DFT-PBE predicts that A15 V3Al has an E_form of -0.15 eV per atom. DFT-PBEsol gives RbLaS2 [#166] (+0.8% uniaxial strain along [0001]) an average electron effective mass of 0.64 m0. DFT-PBE predicts that ordered Hf0.5Ti0.5O [#166] has a calculated bandgap energy of 0.00 eV. DFT-PBEsol gives Fe2Sn [#65] a net magnetization of 0.00 μ_B/atom. HSE06@PBE gives sodium lanthanum sulfide [#166] a calculated smallest direct gap of 4.012 eV. DFT-PBE gives a two-dimensional (2D) nanosheet of IrRuCl6 (+1% uniaxial strain along a shortest lattice vector) a net magnetization of 0.12 μ_B/atom. DFT-PBEsol predicts that TiPtSi2 [#6] (+2% uniaxial strain along [100]) has a DOS near EF (about ±0.4 eV) of 0.619 states/eV per atom, a total energy per atom referenced to zero strain of 2.575 meV atom⁻¹ and a uniaxial normal stress (compression negative) of 2.527 GPa. DFT (r2SCAN) gives HfZrTi2Si4 [#6] a DOS near EF (about ±0.2 eV) of 0.248 states/eV per atom. Experimentally, MgGeO3 (C2/c) has a volume of 10.88 Å³/atom (293 K, diffraction). DFT (LDA) predicts that magnesium metagermanate [#160] has an average volume per atom of 11.6 Å³ per atom. PBE+rVV10L predicts that NbSnTe4 [P2/m] has a DOS near EF (about ±0.2 eV) of 0.466 states/eV per atom. SevenNet-l3i5 (machine-learned potential) predicts that ordered CdS0.5Se0.5 [#156] (at 2 GPa) has an average volume per atom of 27.0 Å³ per atom. EAM (force field) predicts that W6Ag [#69] (-1.6% biaxial strain in the (100) plane) has an average volume per atom of 15.9 Å³ per atom. DFT-PBEsol predicts that InFe3O6 [R3] has a lattice parameter a of 5.119 Å, a cell parameter along the c axis of 13.80 Å, a calculated density of 6.017 g/cm3 and an average distance from each atom to its closest neighbor of 1.938 Å. DFT-PBE gives lanthanum lutetium oxide [#12] (-0.75% uniaxial strain along [010]) an average volume per atom of 14.8 Å³ per atom. GLLB-SC predicts that GeO2 [Pnma] (remark: doubtful) has a reciprocal of the direction-averaged inverse hole effective mass of 2.449 m0. HSE06@PBE predicts that GaAlN2 [P3m1] (+2.4% uniaxial strain along [1-100]) has a calculated bandgap energy of 3.72 eV.